DFT results

We ran DFT-r2SCAN on rhombohedral yttrium scandium indium nitride YSc2In2N5 in R-3m, #166 and found that its volume is 13 Å^3/atom.

We ran DFT-PBEsol on trigonal MgCdNF in P3m1, #156 (at 3 GPa) and found that its relative volume variation is -3.457 %.

We ran MACE-MPA-0 (machine-learned potential) on monoclinic SnGe3Te4 in C2/m, #12 (-3.6% uniaxial strain parallel to [100]) and found that its volume is 28 Å^3/atom.

We ran DFT-PBE on hexagonal titanium germanide Ti5Ge3 in P6_3/mcm, #193 and found that its ΔHf is -0.7 eV per atom. As measured, it has a formation enthalpy of -558.4 kJ/mol (powder, 298 K, Knudsen effusion mass spectrometry).

We ran DFT (LDA) on α-iron(III) fluoride and found that its calculated direct gap Eg,dir is 1.564 eV.

When orthorhombic barium stannate in Imma, #74 (+0.8% uniaxial strain parallel to [001]) is calculated with rigid-ion Morse (force field) (remark: doubtful), the volume is 14 Å^3/atom. As measured, unstrained BaSnO3 (Pm-3m) has a volume of 13.87 Å³/atom (diffraction).

When NaLiSbNbS6 in R3 (+4.5% uniaxial strain along [0001]) is calculated with HSE06@PBE, the calculated direct gap Eg,dir is 1.340 eV.

When tetragonal Pt-Co-Al compound PtCo2Al6 in P4/mmm, #123 (at 2 GPa) is calculated with DFT-PBE, the volume is 16 Å^3/atom.

When tetragonal indium sodium oxide InNaO in P4/mmm, #123 ((001)-plane biaxial strain: -1.5%) is calculated with CHGNet 0.3.0 (machine-learned potential), the volume is 17 Å^3/atom.

When LiCo6Bi4 in P-6m2 is calculated with DFT-PBE, the spin polarization ratio near the Fermi energy is -34.83 % and the largest local magnetic moment (spin contribution) is 1.201 Bohr magnetons.

We ran DFT-PBE on GaBNP in P3m1 and found that its cell parameter a is 3.209 Å, its unit-cell edge length c is 5.394 Å, its crystallographic density Dx is 4.332 g/cm^3 and its average distance from each atom to its closest neighbor is 1.786 Å.

When W3MoSe8 in Pmm2 (+3% biaxial strain in the (010) plane, other dimensions held) is calculated with optB88-vdW, the directional harmonic mean hole mass ⟨1/mh*⟩⁻¹ is 0.799 m_0.

We ran PET-OMat-S (machine-learned potential) on cubic barium silver antimonide Ba2AgSb in Fm-3m, #225 (shear strain of +2.25% between the [110] and [001] directions) and found that its lowest optical-branch frequency at the BZ center (negative for an imaginary mode) is 51.40 cm^-1.

When trigonal platinum tin tungsten telluride PtSnWTe6 in P3m1, #156 is calculated with DFT (LDA) (remark: doubtful: it includes the strain energy of another functional's geometry), the ΔHf is 0.0 eV per atom.

When orthorhombic Ca6SiGeO2 in Imm2, #44 is calculated with DFT-PBE, the cell parameter a is 6.687 Å, the lattice parameter b is 9.460 Å, the unit-cell edge length c is 6.718 Å, the crystallographic density Dx is 2.916 g/cm^3, the average distance from each atom to its closest neighbor is 2.518 Å and the shortest Ge nearest-neighbour distance is 3.073 Å.

When cubic perovskite barium titanate ((110)-plane biaxial strain: -1.5%) is calculated with DFT-PBE, the calculated E_gap is 1.8 eV. Experiment gives unstrained BaTiO3 (Pm-3m) a band gap of 3.41 eV (thermal gap from high-temperature equilibrium conductivity (above 600 C), conductivity minimum vs PO2).

When orthorhombic Al2Ga2PSb3 in Amm2, #38 (at 1 GPa) is calculated with HSE06@PBE, the calculated E_gap is 0.8 eV.

We ran DFT-PBEsol on monoclinic Co-Au-Cu compound CoAu2Cu in C2/m, #12 (shear strain of +2.25% between the [100] and [010] directions) and found that its near-Fermi-level density of states (DOS, window half-width ≈ 0.2 eV) is 1.009 states/eV per atom, its average Fermi velocity is 2.639 10⁵ m/s, its spin polarization ratio near the Fermi energy is -72.32 %, its largest local magnetic moment (spin contribution) is 1.725 Bohr magnetons, its energy relative to the unstrained structure is 1.079 meV per atom and its shear stress component is 1.030 GPa.

We ran DFT-PBEsol on Re6IrPd in P-6m2 and found that its ΔHf is -0.2 eV per atom.

When tetragonal barium hafnium rhenium oxide Ba2HfReO6 in P4/mmm, #123 is calculated with DFT-PBE, the volume is 14 Å^3/atom.

We ran DFT-r2SCAN on orthorhombic mercury zinc telluride Hg3ZnTe4 in Cmmm, #65 and found that its crystallographic density Dx is 8.806 g/cm^3, its average distance from each atom to its closest neighbor is 2.868 Å, its cell parameter a is 8.562 Å, its lattice parameter b is 12.14 Å, its unit-cell edge length c is 4.272 Å and its average Hg-site bond length (6 nearest neighbors) is 3.070 Å.

We ran AM05 on rutile SnO2 in P42/mnm (+1% biaxial strain in the (110) plane) and found that its volume is 12 Å^3/atom. Experimentally, unstrained SnO2 (P42/mnm) has a volume of 11.92 Å³/atom (diffraction).

When rhombohedral lead zinc selenide PbZnSe2 in R-3m, #166 is calculated with PET-MAD-S 1.6 (machine-learned potential), the bulk modulus K is 62 GPa.

When tetragonal titanium disulfide in I-42d, #122 is calculated with DFT-PBEsol, the effective mass of electrons is 1.28 m_0. In experiments on TiS2 (C6, P-3m1), the electron mass is 1.5 m_e (single crystal, 9e+20 carriers per cm³, 298 K, n-type, Ti-rich).

We ran DFT-PBE on TiRu in Pm-3m (on the lattice of ZrRu) (remark: doubtful) and found that its average Fermi velocity is 4.975 10⁵ m/s.

We ran WC on Hf3TiNb2N6 in P-3m1 and found that its ΔHf is -1.9 eV per atom.

We ran HSE06@PBE on rhombohedral B6N5P in R32, #155 (at 2 GPa) and found that its calculated E_gap is 2.5 eV.

When InGa4AlN6 in Cm (+2% biaxial strain in the (010) plane, other dimensions held) is calculated with HSE06@PBE, the calculated E_gap is 2.4 eV.

When InB2As3 in Fmm2 is calculated with DFT (LDA), the near-Fermi-level density of states (DOS, window half-width ≈ 0.2 eV) is 0.080 states/eV per atom.

When hexagonal B3Bi3N8 in P-6, #174 is calculated with DFT-PBEsol, the crystallographic density Dx is 7.949 g/cm^3, the average distance from each atom to its closest neighbor is 1.734 Å, the cell parameter a is 7.751 Å, the unit-cell edge length c is 3.097 Å and the average Bi-site bond length (4 nearest neighbors) is 2.159 Å.

When trigonal InBPAs in P3m1, #156 is calculated with DFT-r2SCAN (remark: doubtful: the gap is so narrow that the bands may be crossed or inverted), the calculated E_gap is 0.1 eV.

We ran DFT-PBEsol on monoclinic zinc mercury selenide Zn3HgSe4 in Pm, #6 ((010)-plane biaxial strain: -1%) and found that its calculated E_gap is 0.5 eV.